tetragonal ZrSiO4 (I4_1/amd)
functional: B3LYP
calculated smallest direct gap: 6.88 eV

zinc-blende AlP (F-43m)
functional: HSE06
calculated smallest direct gap: 4.15 eV
expt.: smallest direct gap 3.62 eV (zincblende, 298 K)

hexagonal La2O2S (P-3m1), using the r²SCAN-relaxed structure
functional: r2SCANh
calculated smallest direct gap: 4.30 eV

monoclinic TiCl4 (P2_1/c)
functional: r2SCAN
calculated smallest direct gap: 3.75 eV

K4Nb6O17 (Pna21), on the r2SCAN structure
functional: TASK
calculated smallest direct gap: 3.79 eV
expt.: band gap 3.3 eV

monoclinic Cs2SnP2Se6 (P2_1/c)
functional: vdW-DF-cx
calculated smallest direct gap: 1.65 eV
expt.: band gap 2.06 eV (monoclinic)

orthorhombic BaMgF4 (Cmc2_1)
functional: HSEsol
calculated smallest direct gap: 9.29 eV
expt.: optical gap 9.5 eV (absorption onset from transmission and excitation spectra)

smithsonite (ZnCO3) (R-3c)
functional: optB86b-vdW
calculated smallest direct gap: 4.63 eV

NH4Cl phase III
functional: HSEsol
calculated smallest direct gap: 6.53 eV

tetragonal Eu2ZnGe2OS6 (P-42_1m)
functional: r2SCAN0
calculated smallest direct gap: 3.13 eV
expt.: band gap 2.35 eV (powder, diffuse reflectance)

orthorhombic Cs2ZnGe3Te8 (P2_12_12_1)
functional: PBE0
calculated smallest direct gap: 2.00 eV
expt.: band gap 1.07 eV (orthorhombic)

BaTm2ZnO5 (Pnma)
functional: PBE+D3
remark: 4f levels left out
calculated smallest direct gap: 3.14 eV

vacancy-ordered double perovskite Cs2TeBr6, structure from r2SCAN with the rVV10 vdW correction
functional: mBJ
calculated smallest direct gap: 2.63 eV

ZnTa2O6 (P42/mnm)
functional: HSE06, corrected for spin-orbit coupling
calculated smallest direct gap: 4.51 eV
expt.: ZnTa2O6 (Pbcn): band gap 4.36 eV

tetragonal Ba4Ga4SnSe12 (P-42_1c)
functional: rVV10
calculated smallest direct gap: 1.10 eV
expt.: band gap 2.16 eV (tetragonal)

α-Bi2O3 (P2_1/c), using the r²SCAN-relaxed structure
functional: r2SCAN0
calculated smallest direct gap: 4.57 eV
expt.: Bi2O3 (β, tetragonal, P-421c): band gap 2.58 eV